| Formula | Space group | Case | Functional | Remark | Result | experiment |
|---|---|---|---|---|---|---|
| Tl5VF9 (thallium vanadium fluoride) | Pmc2_1 | - | PBE+U | - | formation energy -2.4 eV per atom | - |
| NiCr2O4 | Fd-3m | +3% biaxial strain in the (001) plane | DFT (r2SCAN) | - | density 5.215 g/cm³; mean distance to the nearest neighbour 1.974 Å; shortest distance from Ni to its first shell of neighbours 1.972 Å; longest distance from Ni to its first shell of neighbours 1.972 Å; strain normal to the (001) plane -4.548 % | unstrained NiCr2O4 (spinel, Fd-3m): density = 5.27 g/cm³ |
| SrCaRu2O6 (strontium calcium ruthenium oxide) | I-42m | - | RPBE | doubtful: it includes the strain energy of another functional's geometry | formation energy -1.6 eV per atom | - |
| wurtzite ZnS | P63mc | started as wurtzite | DFT (PBEsol) | - | density 4.221 g/cm³; mean distance to the nearest neighbour 2.317 Å; lattice constant a 3.778 Å; lattice constant c 6.201 Å; shortest distance from Zn to another atom 2.317 Å | density = 4.09 g/cm³ (wurtzite 2H, X-ray density), a = 3.823, c = 6.261 Å (hexagonal, 299 K) |
| BiSbTe3 | - | sheet | DFT (PBEsol) | - | ionization potential 5.2 eV | - |
| PbHgSe2 (lead mercury selenide) | P3m1 | - | GLLB-SC | - | calculated band gap 0.9 eV | - |
| MoS2 (molybdenum sulfide) | - | sheet | DFT (PBE) | doubtful | hole mass (harmonic mean over directions) 3.084 m_e | - |
| GeSb2Se2Te2 | Imm2 | - | DFT (PBEsol) | - | formation energy -0.1 eV per atom | - |
| MgCd2HgS4 | P3m1 | - | DFT (r2SCAN) | - | mean electron effective mass 0.15 electron masses | - |
| V-Fe-Co compound V3Fe3Co2 | P-4m2 | - | PET-OMat-S (machine-learned potential) | without LO-TO splitting | highest zone-center phonon frequency 291 cm⁻¹ | - |
| MgLa2TiO6 (magnesium lanthanum titanium oxide) | R-3 | - | MACE-MPA-0 (machine-learned potential) | - | volume 12 Å³ per atom | MgLa2TiO6 (P21/c): volume = 12.10 Å³/atom (diffraction) |
| SrTaP2Cl | Ima2 | (001) plane strained biaxially by +1.2% | DFT (PBEsol) | - | lattice constant a 9.870 Å; lattice constant b 7.023 Å; lattice constant c 6.612 Å; density 5.304 g/cm³; mean distance to the nearest neighbour 2.509 Å; shortest distance from Sr to its first shell of neighbours 2.938 Å | - |